crystal, symmetry, system, method, remark, result, expt.
ZrW4C5, No. 187, using the NbW4C5 cell parameters, DFT (PBEsol), -, mean distance to the nearest neighbour 2.175 Å; mean distance from the Zr site to its 6 nearest neighbours 2.319 Å, -
FePI, No. 31, -, DFT (PBEsol), -, lattice constant a 3.543 Å; lattice constant c 5.860 Å; density 6.697 g/cm³; mean distance to the nearest neighbour 2.352 Å, -
Ge2SiC, No. 156, -, DFT (LDA), doubtful, density of states within about 0.2 eV of the Fermi level 0.169 states/eV per atom, -
otavite (CdCO3), R-3c, +4.5% biaxial strain in the (0001) plane, rVV10, -, volume 12.1 Å³ per atom, unstrained CdCO3 (R-3c): volume 11.39 Å³/atom (diffraction)
KIn2CP, No. 99, -2.25% equibiaxial strain in (110), DFT (PBE), -, calculated band gap 0.00 eV, -
MnCoNi6, No. 123, "(001)-plane biaxial strain: +1.6%, cell clamped out of plane", DFT (PBEsol), doubtful, energy relative to the unstrained cell 7.455 meV/atom, -
fluorite-type CoSi2, Fm-3m, at 10 GPa, DFT (LDA), -, volume 11.7 Å³ per atom, CoSi2 (Fm-3m) at ambient pressure: volume 12.87 Å³/atom (diffraction)
ZrSi2C3, No. 156, -, DFT (PBE), -, volume 12.4 Å³ per atom, -
CaMg2Bi2, P-3m1, -4.5% uniaxial strain along [11-20], DFT (PBEsol), -, lattice constant a 4.732 Å; lattice constant c 7.677 Å; density 5.831 g/cm³; mean distance to the nearest neighbour 2.949 Å; shortest distance from Bi to its first shell of neighbours 2.878 Å; longest distance from Bi to its first shell of neighbours 3.295 Å, "unstrained CaMg2Bi2 (Al2CaSi2 type, P-3m1): a = 4.73, c = 7.68 Å (X-ray diffraction), density 5.8 g/cm³ (direct density measurement)"
SnSSe, -, sheet, DFT (r2SCAN), doubtful, ionization potential 6.71 eV, -
NbSi4CGe4, No. 160, -, DFT (PBEsol), -, energy of formation 0.34 eV per atom, -
ordered Ga0.5Al0.5N, No. 156, +0.8% equibiaxial strain in (0001), revPBE+D3(BJ), -, hole mass (harmonic mean over directions) 0.712 m_e, -
BaCaSn2O6, No. 123, -, DFT (LDA), -, mean electron mass 0.19 electron masses, -
V4CP2, No. 189, -, DFT (PBEsol), -, volume 11.5 Å³ per atom, -
Si7C3, R3m, -0.75% biaxial strain in the (0001) plane, DFT (PBE), doubtful, energy relative to the unstrained cell 1.117 meV/atom, -
Cu2CdSnO4, No. 12, +2% equibiaxial strain in (001), MACE-MPA-0+D3(BJ) (machine-learned potential), -, volume 14.6 Å³ per atom, -